Crystal; Symmetry; System; Method; Remark; Result; expt.
Y6InBiC2; Fm-3m, #225; -; DFT (PBEsol); -; "DOS within ~0.4 eV of EF 0.436 states/eV per atom; GH 63.22 GPa; VRH-averaged elastic modulus E 152.0 GPa; elastic stiffness c11 185.1 GPa; elastic stiffness c12 34.88 GPa; elastic stiffness c44 56.35 GPa"; -
ZrIn3; Fmmm, #69; -; HSE06 hybrid DFT; -; theoretical band gap 0.0 eV; -
Al8NP7; P-4m2, #115; at a pressure of 6 GPa; AM05; -; atomic volume 18 Å³ per atom; -
AlBNP; Pmm2; +1.2% uniaxial strain along [001]; DFT (PBEsol); -; atomic volume 11 Å³ per atom; -
ordered AlP0.5As0.25Sb0.25; Pmm2, #25; at a pressure of 2 GPa; r2SCAN meta-GGA; -; "lattice parameter a 3.993 angstrom; unit-cell edge length b 7.998 angstrom; cell parameter along the c axis 5.643 angstrom; ρ_calc 3.377 g/cc; mean nearest-neighbour (NN) spacing 2.416 angstrom; shortest As–neighbor distance in the first coordination shell 2.418 angstrom"; -
Tl2SCl4IBr; I4mm, #107; -; HSE06 hybrid DFT; -; atomic volume 30 Å³ per atom; -
Rh2PdAl; I4/mmm; -; PET-MAD-S 1.6 (machine-learned potential); -; "GH 65.19 GPa; VRH-averaged elastic modulus E 176.6 GPa; elastic stiffness c11 244.7 GPa; elastic stiffness c12 204.7 GPa; elastic stiffness c13 166.5 GPa; elastic stiffness c33 258.6 GPa"; -
Na2H2S; C2/c; -; DFT (PBEsol); doubtful; directionally averaged hole effective mass (harmonic mean) 2.798 m_0; -
BaPtAl3; I4mm, #107; in the BaPtSi3 lattice; HSE06 hybrid DFT; without LO-TO splitting; highest-frequency Γ mode without LO–TO splitting 357 cm-1; -
PdRh2; I4/mmm, #139; -; MS2; -; atomic volume 14 Å³ per atom; -
Tl2ZrCl4IBr; Cm, #8; (001) biaxial strain, ε = +4.5%; r2SCAN meta-GGA; -; theoretical min. direct gap 3.008 eV; -
vacancy-ordered double perovskite Rb2TiCl6; Fm-3m, #225; -; r2SCAN+D3(BJ); -; ΔHf -2.2 eV/atom; formation enthalpy = -1778 kJ/mol, or -2.048 eV/atom (powder, 298.15 K, National Bureau of Standards evaluation of solution calorimetry and decomposition pressures)
CsK2InCl6; R3, #146; -; DFT (PBEsol); -; static dielectric constant ε0 6; -
TiGeSi; C2/c, #15; -; r2SCAN meta-GGA; -; atomic volume 15 Å³ per atom; -
Ni6SiAs; P4/mmm, #123; in the Ni6SiSb lattice; WC; doubtful: the average over energy may be far from the value at the Fermi level itself, and can even change the other way; DOS within ~0.2 eV of EF 0.688 states/eV per atom; -
GdTeSe2O; P4/nmm, #129; in the LaTeSe2O lattice; DFT (PBEsol); without LO-TO splitting; highest-frequency Γ mode without LO–TO splitting 424 cm-1; -
HfZr2TiO8; Imm2; -; DFT (PBEsol); -; atomic volume 12 Å³ per atom; -
TaRu2Sb; P4/mmm, #123; in the HfRu2Sb lattice; r2SCAN meta-GGA; -; "DOS within ~0.2 eV of EF 0.986 states/eV per atom; average Fermi velocity 3.367 10⁵ m/s; directionally averaged bare plasma frequency 5.000 eV; unscreened plasma energy in the basal plane 3.761 eV; intraband plasma energy for polarisation parallel to the c axis 6.834 eV; mean ρ0 × λ over crystal directions 9.067 10⁻¹⁶ Ω m²"; -
Al4AsP3; P3m1; -; DFT (PBEsol); -; theoretical min. direct gap 1.937 eV; -
MoPt2; Immm, #71; +1.6% (100) biaxial strain, out-of-plane dimension fixed; r2SCAN meta-GGA; -; lowest q = 0 optical phonon frequency ν_opt (minus sign if imaginary) 99.40 cm-1; -
AcGaF6; R-3m, #166; -; DFT (PBEsol); -; bulk modulus 108 GPa; -
Hf2TiS5Se; Cm, #8; -; RS-DDH; -; theoretical min. direct gap 1.097 eV; -
NaBTiO4; I-4, #82; -; DFT (PBEsol); without LO-TO splitting; highest-frequency Γ mode without LO–TO splitting 963 cm-1; -
Sr3Ti2SnO9; P-3m1, #164; -1.2% [11-20] uniaxial strain; evGW@r2SCAN; -; theoretical min. direct gap 5.559 eV; -
NbRhCo4; F-43m, #216; -; DFT (PBEsol); -; "elastic stiffness c44 101.0 GPa; largest local magnetic moment (spin contribution) 1.399 μ_B; νH 0.321; polycrystalline longitudinal sound velocity 6.112 km s⁻¹; S-wave velocity of the polycrystalline material 3.138 km s⁻¹; elastic-constant Debye temperature TD 457.5 K"; -
Ag2CdPbO4; I-42m, #121; -; DFT (PBEsol); doubtful: the cell is unstable against strain in DFT; "elastic stiffness c11 86.17 GPa; elastic stiffness c12 86.79 GPa; elastic stiffness c13 86.59 GPa; elastic stiffness c33 113.8 GPa; elastic stiffness c44 -37.84 GPa"; -
wurtzite CdSe; -; -; HSE06 hybrid DFT; -; theoretical band gap 1.6 eV; band gap = 1.8 eV (295 K)
MgLaIrGe2; I-4m2, #119; -; DFT (PBEsol); -; intrinsic resistivity at 300 K 32 μΩ·cm; -
emplectite CuBiS2; -; -; DFT (PBEsol); -; "lowest q = 0 optical phonon frequency ν_opt (minus sign if imaginary) 25.32 cm-1; average κL at 300 K 2.702 W/(m K); mean κ_lat of the monoisotopic crystal at T = 300 K 2.706 W/(m K)"; thermal conductivity = 0.5 W/(m K) (300 K)
ordered Ti0.5Zr1.5NbN3; P-6m2, #187; -; DFT (PBEsol); -; intrinsic resistivity at 300 K 40 μΩ·cm; -
CaGe; Cmcm, #63; (001) biaxial strain, ε = -1.5%; DFT (PBEsol); -; theoretical band gap 0.0 eV; -
Ta2CrRh9; P-3m1, #164; -; r2SCAN+rVV10; -; atomic volume 14 Å³ per atom; -